DFT results

Mg2SnGeO6 (R3), +1.5% [0001]/[11-20] shear strain by SevenNet-0 (machine-learned potential) -> strain-induced change in total energy 0.458 meV atom⁻¹, shear stress σs 0.896 GPa
C11b tungsten disilicide, +1% [001] uniaxial strain by DFT-PBE -> average DOS within approximately ±0.2 eV of the Fermi level 0.092 states/eV per atom
FeCoB (Fmmm), (100) biaxial strain, ε = -0.8% by DFT-PBEsol -> average DOS within approximately ±0.2 eV of the Fermi level 0.846 states/eV per atom, spin polarization near the Fermi level -23.39 %, largest atomic spin magnetic moment 1.746 μ_B, strain-induced change in total energy 1.909 meV atom⁻¹, mean in-plane stress σ∥ (positive = tensile) -4.128 GPa
SrB2MnO6 (R-3) by DFT-r2SCAN -> net magnetic moment μ 0.3 μ_B/atom
PbGeSi14 (P-42m) by GFN1-xTB (tight binding) -> bulk modulus B0 77 GPa
Ni3Cu3Sn2 (Pmm2), 4 GPa by DFT-PBE -> average DOS within approximately ±0.2 eV of the Fermi level 0.519 states/eV per atom
niobium arsenide (NbAs) (I41md) by DFT-PBEsol -> a 3.440 Å, lattice constant c 11.59 Å, crystal density 8.125 g/cm^3, average distance from each atom to its closest neighbor 2.603 Å; vs experimental value: a = 3.454, c = 11.684 Å (tetragonal, powder, 300 K, synchrotron XRD), density = 7.93 g/cm³ (tetragonal)
low quartz (silica), +3% [0001] uniaxial strain by DFT-PBE -> cell volume per atom 14 A^3/atom; vs experimental value: unstrained SiO2 (P3221): volume = 13.03 Å³/atom (diffraction)
L12 AuAg3 by PW91 -> cell volume per atom 18 A^3/atom
SnGeSb4Te8, sheet, +4% biaxial strain in its plane by DFT (LDA) -> ionization potential 5.2 eV
AuCu3Sn4 (P2/m) by DFT-PBEsol -> shortest Au–X distance (X in the first shell) 2.568 Å, d_max from Au to its first coordination shell 2.811 Å
BaSrHf2O6 (Amm2) by DFT-PBEsol -> cell volume per atom 14 A^3/atom
In3PAsSb (Cm) by SevenNet-0 (machine-learned potential) -> bulk modulus B0 42 GPa
MnBN2 (P-6m2) by rVV10 -> theoretical band gap 0.0 eV
zinc-blende ZnS (F-43m), (001) biaxial strain, ε = -1.5% by BLYP -> strain-induced change in total energy 2.857 meV atom⁻¹, mean in-plane stress σ∥ (positive = tensile) -1.329 GPa
aluminum monoxycarbide (Al2CO) (R3m), fixed Ga2CO cell by DFT-PBE -> average distance from each atom to its closest neighbor 1.971 Å, avg. NN distance at the Al site (4 neighbors) 2.031 Å